DFT results

Mg<sub>3</sub>Ru<sub>2</sub> [P4<sub>1</sub>32] | PBEsol, Reuss's bound at 300 K | B<sub>R</sub> (300 K, PBEsol) 110.9 GPa
TmHg<sub>2</sub>Zn [Fm-3m] | PBEsol, Reuss's bound at 300 K | B<sub>R</sub> (300 K, PBEsol) 75.5 GPa
VAl<sub>3</sub>B<sub>4</sub> [R-3m] | PBEsol, Reuss's bound at 300 K | B<sub>R</sub> (300 K, PBEsol) 146 GPa
LuAu<sub>2</sub>Si<sub>2</sub> [I4/mmm] | PBEsol, Reuss's bound at 300 K | B<sub>R</sub> (300 K, PBEsol) 121 GPa
zinc-blende MgSe [F-43m] | PBEsol, Reuss's bound at 300 K | B<sub>R</sub> (300 K, PBEsol) 47 GPa; vs expt.: MgSe (Fm-3m): bulk modulus 62.8 GPa (powder, energy-dispersive X-ray diffraction under pressure)
antiperovskite Dy<sub>3</sub>InN | PBEsol, Reuss's bound at 300 K | B<sub>R</sub> (300 K, PBEsol) 93.7 GPa
Ba<sub>4</sub>Ag<sub>3</sub> [I-43d] | PBEsol, Reuss's bound at 300 K | B<sub>R</sub> (300 K, PBEsol) 18.7 GPa
Zr5ZnSn3 [P63/mcm] | PBEsol, Reuss's bound at 300 K | B<sub>R</sub> (300 K, PBEsol) 114.6 GPa
CaPd<sub>3</sub>P [Aea2] | PBEsol, Reuss's bound at 300 K | B<sub>R</sub> (300 K, PBEsol) 108.6 GPa
D022 NbAl<sub>3</sub> | PBEsol, Reuss's bound at 300 K | B<sub>R</sub> (300 K, PBEsol) 129 GPa
tetragonal PdO [P42/mmc] | PBEsol, Reuss's bound at 300 K | B<sub>R</sub> (300 K, PBEsol) 167 GPa
YTcB2 [Pnma] | PBEsol, Reuss's bound at 300 K | B<sub>R</sub> (300 K, PBEsol) 190.4 GPa